- Y3AlN4 (Pm): r2SCAN volume per atom 16 Å³ per atom
- L12 Fe3Ga: PET-OMat-S (machine-learned potential) volume per atom 12 Å³ per atom; vs experimental value: volume = 12.67 Å³/atom (diffraction)
- trigonal B3PSb2 (P3m1), +2% (0001) biaxial strain: r2SCAN volume per atom 16 Å³ per atom
- α-Ga2O3 (R-3c), at 15 GPa: PBEsol volume per atom 9 Å³ per atom; vs experimental value: Ga2O3 (C2/m) at ambient pressure: volume = 10.44 Å³/atom (273 K, diffraction)
- orthorhombic ordered Zr0.5Ti0.5O2 (Cmmm): AM05+U volume per atom 12 Å³ per atom
- tetragonal PbTi2SnO6 (P4/mmm), P = 3 GPa: LDA+U volume per atom 12 Å³ per atom
- NaLiTaNbO6 (R3): PBEsol volume per atom 11 Å³ per atom
- rhombohedral ordered In0.5Ga0.5S (R3m): PBEsol+D3(BJ) volume per atom 22 Å³ per atom
- cubic ThFe2 (Fd-3m): MACE-MPA-0 (machine-learned potential) volume per atom 17 Å³ per atom; vs experimental value: ThFe2 (I4/mmm): volume = 26.69 Å³/atom (diffraction)
- zinc-blende HgTe: PBE+D3 volume per atom 36 Å³ per atom; vs experimental value: volume = 33.50 Å³/atom (diffraction)
- rhombohedral ordered CoGe0.25Si0.75 (R3), +0.5% (0001) biaxial strain: PBE volume per atom 11 Å³ per atom
- trigonal CdZnSSe (P3m1), uniaxial [0001] strain of -1.6%: PBEsol volume per atom 23 Å³ per atom
- tetragonal AuCuP (P4/nmm): PET-OMat-S (machine-learned potential) volume per atom 16 Å³ per atom
- wurtzite BeS (P63mc): SevenNet-0 (machine-learned potential) volume per atom 14 Å³ per atom
- ScGaO3 (R-3): r2SCAN volume per atom 11 Å³ per atom
- tetragonal Ba2ZrTiO6 (P4/mmm), uniaxial [110] strain of +2%: rigid-ion Morse (force field) volume per atom 14 Å³ per atom
- O3-NaRhO2, -0.75% (0001) biaxial strain: PBEsol volume per atom 11 Å³ per atom; vs experimental value: unstrained NaRhO2 (R-3m): volume = 10.75 Å³/atom (diffraction)
- β-MgPd3 (Pm-3m): r2SCAN volume per atom 15 Å³ per atom
- cubic YAg4In (F-43m): LDA volume per atom 19 Å³ per atom
- PbCd4S4Se (I-4m2), +3% biaxial strain in the (100) plane: LDA volume per atom 27 Å³ per atom
- cubic NiCu2 (Fm-3m): PBEsol volume per atom 13 Å³ per atom
- tetragonal BaCdAsF (P4/nmm): SevenNet-l3i5+D3(BJ) (machine-learned potential) volume per atom 23 Å³ per atom
- zinc-blende AlP (F-43m), at 1.5 GPa: RPBE+D3 volume per atom 20 Å³ per atom
- orthorhombic ordered Sn0.5Ge0.5O2 (Cmmm), -0.75% (001) biaxial strain: rigid-ion Morse (force field) volume per atom 11 Å³ per atom